rhombohedral ordered Cs0.25K0.75Cl [R-3m]; WC; computed band gap: 5.02 eV
cubic WAl12 intermetallic [Im-3], (001) facet, d_slab = 3.8 Å; DFT-PBE; surface energy per unit area: 1.23 J/m2
monoclinic SnBiSbTe4 [P21/m], freestanding sheet, 1L nanosheet; DFT (LDA); electron affinity χ: 4.46 eV
trigonal ordered ZnS0.5Se0.5 [P3m1], (11-20) facet, d_slab = 3.9 Å; DFT (LDA); computed band gap: 2.85 eV
tetragonal GeC3 [P-4m2], neutral Ge vacancy (V(Ge)), cell size N_atoms = 32; HSE06@PBE; computed largest energy gap near the Fermi level: 2.215 eV; computed occupied-unoccupied gap: 2.215 eV
hexagonal scandium thallium sulfide ScTlS2 [P63/mmc], (11-20) facet, d_slab = 9.3 Å; DFT (LDA) (remark: doubtful: it includes the strain energy of another functional's geometry); surface energy per unit area: 0.77 J/m2
K4ZnAs2 [R-3m], (11-20) surface, 11.4 Å film; DFT-r2SCAN; computed band gap: 0.86 eV
hexagonal close-packed nickel, (10-10) facet, d_slab = 17.2 Å; DFT-r2SCAN; computed band gap: 0.00 eV [experiment: bulk Ni (Fm-3m): band gap = 0 eV (a metal, no gap)]